Simulation summary

antifluorite Rb2S in Fm-3m
functional: PBE0
lattice constant a: 7.777 Å
experimental value: a = 7.65 Å